Experiment gives Fe2 O4 Zn1 (Fd-3m) a shear modulus of 62.5 GPa (single crystal, Hill average of ultrasonic elastic constants of Watanabe et al.), a longitudinal speed of sound of 7.276 km/s (Hill average of ultrasonic elastic constants of Li et al.), a transverse speed of sound of 3.425 km/s (single crystal, Hill average of ultrasonic elastic constants of Watanabe et al.) and a Debye temperature of 565.6 K (from elastic constants, from ultrasonic elastic constants of Li et al.). Calculations on Fe2 O4 Zn1 [No. 141] with MACE-MPA-0 (machine-learned potential) (remark: doubtful) yield a shear modulus (Hill average) of 67.63 GPa, a Young's modulus (Hill average) of 177.1 GPa, a Poisson's ratio (Hill average) of 0.309, a longitudinal speed of sound in a polycrystal of 6.976 km/s, a transverse speed of sound in a polycrystal of 3.665 km/s and an elastic Debye temperature of 542.8 K.
With SevenNet-0 (machine-learned potential), we obtain for Ba1 Eu4 Y4 [No. 139] a shear modulus (Hill average) of 7.21 GPa, a Young's modulus (Hill average) of 19.44 GPa, an elastic constant C11 of 32.21 GPa, an elastic constant C12 of 11.85 GPa, an elastic constant C13 of 18.58 GPa and an elastic constant C33 of 30.23 GPa.
Calculations on Fe1 Mn1 Si2 Y1 [No. 5] with PET-OMat-S (machine-learned potential) yield a shear modulus (Hill average) of 66.90 GPa, a Young's modulus (Hill average) of 171.2 GPa, a highest zone-centre vibration of the computed cell of 410.9 cm⁻¹, an energy relative to the I-4m2 order of 4.884 meV/atom, a Poisson's ratio (Hill average) of 0.280 and a longitudinal speed of sound in a polycrystal of 6.276 km/s.
With MACE-MPA-0 (machine-learned potential), we obtain for Al2 Co1 In1 [No. 63] (remark: doubtful: it relaxed to a cell whose proportions differ from the given one's by over 8%) a shear modulus (Hill average) of 34.93 GPa, a Young's modulus (Hill average) of 93.92 GPa, a Poisson's ratio (Hill average) of 0.344, a longitudinal speed of sound in a polycrystal of 4.985 km/s, a transverse speed of sound in a polycrystal of 2.428 km/s and an elastic Debye temperature of 322.6 K.
With PBEsol, we obtain for Cu2 In2 Sb1 Sn1 [No. 160] (fixed Au2In2SnSb cell) a shear modulus (Hill average) of 13.83 GPa, a Young's modulus (Hill average) of 36.56 GPa, an elastic constant C11 of 54.20 GPa, an elastic constant C12 of 21.76 GPa, an elastic constant C13 of 26.89 GPa and an elastic constant C33 of 47.88 GPa.
Calculations on Ir1 Pd3 [No. 221] (fixed IrRh3 cell) with PET-OMat-S (machine-learned potential) yield a shear modulus (Hill average) of 100.4 GPa, a Young's modulus (Hill average) of 268.7 GPa, an elastic constant C11 of 366.9 GPa, an elastic constant C12 of 231.2 GPa, an elastic constant C44 of 130.6 GPa and a Poisson's ratio (Hill average) of 0.338.
With PET-OMAD-S (machine-learned potential), we obtain for Ag3 Cd3 Mg2 [No. 187] a shear modulus (Hill average) of 35.62 GPa, a Young's modulus (Hill average) of 91.92 GPa, an elastic constant C11 of 112.8 GPa, an elastic constant C12 of 52.53 GPa, an elastic constant C13 of 47.07 GPa and an elastic constant C33 of 140.7 GPa.
Calculations on Nb3Au [Pm-3n] with HSE06 (remark: doubtful: the k-mesh, or the interpolation on it, may be too coarse) yield a shear modulus (Hill average) of 49.01 GPa, a Young's modulus (Hill average) of 135.6 GPa, an elastic constant C11 of 328.3 GPa, an elastic constant C12 of 127.2 GPa and an elastic constant C44 of 28.93 GPa.
Calculations on Au3 Fr1 K2 Sb2 [No. 166] with PET-MAD-S 1.6 (machine-learned potential) yield a shear modulus (Hill average) of 9.89 GPa, a Young's modulus (Hill average) of 26.07 GPa, an elastic constant C11 of 34.61 GPa, an elastic constant C12 of 17.75 GPa, an elastic constant C13 of 18.41 GPa and an elastic constant C33 of 37.11 GPa.
Calculations on Co1 Pd1 Si2 [No. 4] with MACE-MPA-0 (machine-learned potential) yield a shear modulus (Hill average) of 55.41 GPa, a Young's modulus (Hill average) of 152.0 GPa, a Poisson's ratio (Hill average) of 0.371, a longitudinal speed of sound in a polycrystal of 6.029 km/s, a transverse speed of sound in a polycrystal of 2.728 km/s and an elastic Debye temperature of 396.2 K.
With PBEsol, we obtain for Bi1 Ge1 I6 K1 [No. 149] a shear modulus (Hill average) of 4.00 GPa, a Young's modulus (Hill average) of 10.69 GPa, an elastic constant C11 of 22.24 GPa, an elastic constant C12 of 12.49 GPa and an elastic constant C13 of 7.57 GPa.
Calculations on SrFeBi2O6 [R3] with PET-OMat-S (machine-learned potential) yield a shear modulus (Hill average) of 38.51 GPa, a Young's modulus (Hill average) of 103.1 GPa, an elastic constant C11 of 175.1 GPa, an elastic constant C12 of 111.1 GPa, an elastic constant C13 of 72.41 GPa and an elastic constant C33 of 127.0 GPa.
With PET-OMat-S (machine-learned potential), we obtain for Cr2 Ni1 Sn3 [No. 65] (remark: doubtful: the cell is unstable against strain in DFT) a shear modulus (Hill average) of 41.75 GPa, a Young's modulus (Hill average) of 100.7 GPa, a Poisson's ratio (Hill average) of 0.206, a longitudinal speed of sound in a polycrystal of 3.863 km/s, a transverse speed of sound in a polycrystal of 2.350 km/s and an elastic Debye temperature of 289.7 K.
With PET-OMat-S (machine-learned potential), we obtain for In3 Pd4 Sn3 [No. 13] a shear modulus (Hill average) of 21.36 GPa, a Young's modulus (Hill average) of 58.80 GPa, a Poisson's ratio (Hill average) of 0.377, a longitudinal speed of sound in a polycrystal of 3.500 km/s, a transverse speed of sound in a polycrystal of 1.558 km/s and an elastic Debye temperature of 188.9 K.
With PET-MAD-S 1.6 (machine-learned potential), we obtain for Al1 F6 Rb3 [No. 87] (remark: doubtful: the cell is unstable against strain in DFT) a shear modulus (Hill average) of 7.10 GPa, a Young's modulus (Hill average) of 20.16 GPa, an elastic constant C11 of 58.15 GPa, an elastic constant C12 of 34.45 GPa, an elastic constant C13 of 29.05 GPa and an elastic constant C33 of 82.12 GPa.
With PET-MAD-S 1.6 (machine-learned potential), we obtain for ordered Ca0.8Sr0.2Te [No. 166] a shear modulus (Hill average) of 24.58 GPa, a Young's modulus (Hill average) of 61.08 GPa, an elastic constant C11 of 70.68 GPa, an elastic constant C12 of 21.23 GPa, an elastic constant C13 of 26.75 GPa and an elastic constant C33 of 64.73 GPa.